Calculated properties

[GGA-PBE] BaSi (barium monosilicide) (space group Cmcm, no. 63) (remark: doubtful: it includes the strain energy of another functional's geometry): formation energy per atom = -0.43 eV per atom [lab value: formation enthalpy -100.2 kJ/mol (powder, Knudsen effusion vapour pressures)]
[WC] ordered K₀.₅Li₀.₅NbO₃ (space group R3m, no. 160), R3m order with 70% unlike pairs (remark: doubtful: it includes the strain energy of another functional's geometry): formation energy per atom = -2.39 eV per atom
[r2SCAN+rVV10] TiBiFe2O6 (space group R3) (remark: not the ground state; doubtful: it includes the strain energy of another functional's geometry): formation energy per atom = -2.01 eV per atom
[LAK] ordered Mg₀.₅Cd₀.₅SnO₃ (space group R3, no. 146) (remark: doubtful: it includes the strain energy of another functional's geometry): formation energy per atom = -2.10 eV per atom